Computed values

Task: estimate the MACE-MPA-0 (machine-learned potential) result for B2 CoFe ((110) in-plane biaxial strain of -2.4%).
Answer: volume per atom 11 Å³ per atom
Experiment gives unstrained CoFe (Pm-3m) a volume of 11.66 Å³/atom (diffraction).